Calculated properties

Compound & Symmetry & Case & Functional & Remark & Result & measured \\
\hline
La$_{3}$PdAl$_{3}$Si$_{2}$ & #189 & - & PBEsol & - & volume 21.5 Å³/atom & - \\
zinc-blende SiGe & #216 & +0.75% uniaxial strain along [110] & r²SCAN & without LO-TO splitting & highest zone-center phonon frequency 414 cm-1 & Si0.5Ge0.5 (diamond-type random alloy, Fd-3m): highest zone-centre phonon 490 cm⁻¹ (film, 300 K, Raman scattering) \\